Simulation summary

Within r2SCAN+rVV10, cubic tantalum nitride (100) with a trigonal tantalum hemicarbide (0001) overlayer is found to have a W_sep of 3.85 J/m2, a closest atomic contact across the interface of 2.25 Å and a Φ(Ta2C) − Φ(TaN) of 1.97 eV. Within r2SCAN+rVV10, a platinum(111) coating on strontium fluoride (110) (fluorite type) (remark: this method failed a lab check: a work of adhesion's change between two substrates) is found to have a W_sep of 0.540 J/m2, an adhesion energy W_ad (capped at twice the metal's surface energy) of 0.543 J/m2 and a contact angle of 138 deg. Within r2SCAN+rVV10 with HSE06 band edges, Fd-3m Si(111) on Cmcm Ca3VN3(010) is found to have a ΔE_v (Si relative to Ca3VN3) of 0.665 eV and a ΔE_c (Si relative to Ca3VN3) of -0.127 eV. Within r2SCAN+rVV10, Im-3m Mo(110) on Pnma SrGd2O4(100) is found to have a closest atomic contact across the interface of 1.97 Å and an interface dipole (ID) of 2.62 eV. palmierite-type Ba3P2O8(0001) with a C40 niobium digermanide (0001) overlayer was studied in r2SCAN+rVV10 (remark: this method failed a lab check: work of separation), where its W_sep equals 0.529 J/m2. Within r2SCAN+rVV10, cubic YAG(100) with a monoclinic zirconium tritelluride (001) overlayer is found to have a closest atomic contact across the interface of 2.00 Å and an interface dipole (ID) of 0.294 eV. Within r2SCAN+rVV10 with HSE06 band edges, a cubic germanium telluride (111)/trigonal SrZn2P2(0001) stack is found to have a ΔE_v (GeTe relative to SrZn2P2) of 0.122 eV and a ΔE_c (GeTe relative to SrZn2P2) of -1.04 eV. In experiments on Ag on In2O3, the Schottky barrier for electrons is 0.22 eV (single crystal, melt-grown, cleaved in ultrahigh vacuum). a silver(111) coating on indium oxide (110) (bixbyite structure) was studied in r2SCAN+rVV10 with HSE06 band edges, where its electron barrier height equals 0.187 eV. P6/mmm TiB2(0001) on I4/mmm Ba4As2O(001), fit 3 was studied in r2SCAN+rVV10 (remark: this method failed a lab check: work of separation), where its W_sep equals 1.65 J/m2. Within r2SCAN+rVV10, hexagonal lithium phosphide (10-11) with a tetragonal thorium oxytelluride (001) overlayer is found to have a W_sep of 0.512 J/m2, a closest atomic contact across the interface of 2.74 Å and an interface dipole (ID) of 1.56 eV. Within r2SCAN+rVV10, cubic Pd3Sn(111) with a MAX-phase Zr2InN(0001) overlayer is found to have a W_sep of 4.13 J/m2, a closest atomic contact across the interface of 2.63 Å and a Φ(Zr2InN) − Φ(Pd3Sn) of -0.184 eV. Within r2SCAN+rVV10 with HSE06 band edges, a gallium(010) coating on lanthanum oxyorthosilicate (100) (X1 oxyorthosilicate type) is found to have an electron barrier height of 2.34 eV. Within dielectric-dependent PBE0, amorphous Al0.8B0.2O0.6N0.6 on GaN (remark: a learned potential made the glass) is found to have a theoretical dielectric film band gap (E_g) of 5.21 eV. the Cd0.25Mg0.75Te/cadmium telluride interface on a (001) CdTe substrate was studied in HSE06 with spin–orbit coupling, where its ΔE_c (CdTe relative to Cd0.25Mg0.75Te) equals -0.685 eV, its ΔE_v (Cd0.25Mg0.75Te relative to CdTe) equals -0.477 eV, its theoretical band gap of Cd0.25Mg0.75Te equals 2.43 eV and its theoretical band gap of CdTe equals 1.27 eV. Measurements on Sc3FeC4 (Immm) find a volume of 11.16 Å³/atom (293 K, diffraction). Within DFT-r2SCAN, orthorhombic Sc3FeC4 (Immm) is found to have a volume of 11 A^3/atom. Within r2SCAN+rVV10, cubic zinc sulfide (100) with a tetragonal SrTiN2(001) overlayer is found to have a W_sep of 1.35 J/m2, a closest atomic contact across the interface of 1.95 Å and an interface dipole (ID) of -2.33 eV.